First-principles data

When unstrained Si3N4 (P63/m) is measured, the volume is 10.40 Å³/atom (295 K, diffraction). Calculations on beta-silicon nitride (+1.5% (0001) biaxial strain) with PBEsol yield a volume per atom of 10.7 Å3/atom.

Calculations on SrHfBi2Sb2 (Aem2) (-1.5% biaxial strain in the (100) plane) with PET-MAD-S 1.6 (machine-learned potential) yield a volume per atom of 29.6 Å3/atom.

With LDA, we obtain for In4SeS (P3m1) a volume per atom of 24.3 Å3/atom.

Calculations on gold tin antimonide (AuSn8Sb) (C222, #21) (at 8 gigapascals) with r²SCAN yield a volume per atom of 24.5 Å3/atom.

Calculations on CaZrCo4Si4 (C2/m) with PET-OMat-S (machine-learned potential) yield a volume per atom of 14.2 Å3/atom.

With PBE+U, we obtain for mercury cobalt fluoride (HgCo5F12) (Cmmm, #65) a volume per atom of 12.9 Å3/atom.

With GFN1-xTB (tight binding), we obtain for indium aluminum gallium phosphide (In3AlGa2P6) (P31m, #157) (+2% (0001) biaxial strain) a volume per atom of 24.6 Å3/atom.

Calculations on La2Rh2In intermetallic (P4/mbm, #127) with PET-OMAD-S (machine-learned potential) yield a volume per atom of 22.7 Å3/atom.

As measured, AlN (P63mc) has a volume of 10.43 Å³/atom (diffraction). With LDA, we obtain for 3C-aluminum nitride a volume per atom of 10.3 Å3/atom.

With PBE, we obtain for tantalum arsenide (Ta3As5) (Pmmm, #47) a volume per atom of 17.3 Å3/atom.

Calculations on AgCuSn2 (P4mm) with rev-vdW-DF2 (remark: doubtful) yield a volume per atom of 20.5 Å3/atom.

Calculations on niobium osmium oxide (NbOsO4) (Cmmm, #65) (under uniaxial strain of +2% in the [100] direction) with MACE-MPA-0 (machine-learned potential) (remark: doubtful: it relaxed to a cell whose proportions differ from the given one's by over 8%) yield a volume per atom of 11.7 Å3/atom.

With PBE, we obtain for lead zinc sulfide (PbZnS2) (R-3m, #166) a volume per atom of 21.4 Å3/atom.

Calculations on GaInAl2N4 (P4/mmm) (at 4 GPa) with PET-MAD-S 1.6 (machine-learned potential) yield a volume per atom of 9.6 Å3/atom.

Experiment gives NaSbO3 (R-3) a volume of 12.92 Å³/atom (diffraction). With r²SCAN, we obtain for cubic perovskite sodium antimonate a volume per atom of 11.9 Å3/atom.

In the lab, unstrained Y3TaO7 (C2221) shows a volume of 13.17 Å³/atom (diffraction). Calculations on Y3TaO7 (C2221) (+2% uniaxial strain along [010]) with CHGNet 0.3.0 (machine-learned potential) yield a volume per atom of 13.9 Å3/atom.

With SevenNet-0 (machine-learned potential), we obtain for PbCaTi2O6 (P4/mmm) (at 4.5 GPa) a volume per atom of 11.8 Å3/atom.

Calculations on barium tin niobium oxide (BaSnNb2O6) (P4/mmm, #123) with PBEsol yield a volume per atom of 13.3 Å3/atom.

As measured, unstrained CoSi2 (Fm-3m) has a volume of 12.87 Å³/atom (diffraction). With LDA, we obtain for fluorite-type CoSi2 (Fm-3m) (+1.2% uniaxial strain along [111]) a volume per atom of 12.3 Å3/atom.

With PBE, we obtain for ordered Hf1.5Zr0.5Co (Fd-3m, #227) a volume per atom of 18.3 Å3/atom.

Calculations on indium sodium selenide (InNa3Se2) (Pmmm, #47) (at 1 gigapascals) with WC (remark: doubtful: the k-mesh, or the interpolation on it, may be too coarse) yield a volume per atom of 29.7 Å3/atom.

With PBEsol, we obtain for Zn3SSeTe (Imm2, #44) a volume per atom of 23.0 Å3/atom.

Calculations on Sb16Te3 (R-3m) (+1% biaxial strain in the (0001) plane) with PBE+D3(BJ) yield a volume per atom of 30.5 Å3/atom.

Calculations on ordered Ga1.5Al0.5O3 (Cm, #8) with GFN1-xTB (tight binding) yield a volume per atom of 11.1 Å3/atom.

When Sb (Pm-3m) is measured, the volume is 31.55 Å³/atom (diffraction). Calculations on simple cubic antimony with PBE+D3(BJ) yield a volume per atom of 28.7 Å3/atom.

With PBE+U, we obtain for Ca2MnO3F (P4/nmm, #129) a volume per atom of 13.0 Å3/atom.

With r²SCAN, we obtain for tin scandium telluride (SnSc2Te4) (I-4m2, #119) a volume per atom of 31.3 Å3/atom.

With WC, we obtain for sodium silver bromide (NaAg4Br5) (C2/m, #12) (+0.8% (001) biaxial strain) a volume per atom of 23.3 Å3/atom.

With PBEsol, we obtain for vanadium selenide (V2Se5) (I4/mmm, #139) (at 2 gigapascals) a volume per atom of 32.0 Å3/atom.

Calculations on Ge4SSe2Te (Pm) (+1% biaxial strain in the (001) plane) with rev-vdW-DF2 yield a volume per atom of 24.7 Å3/atom.

With PBE, we obtain for lead titanium tin oxide (Pb2TiSnO6) (Pmm2, #25) a volume per atom of 13.8 Å3/atom.

With MACE-MPA-0 (machine-learned potential), we obtain for IrCo2Al intermetallic (Immm, #71) a volume per atom of 12.5 Å3/atom.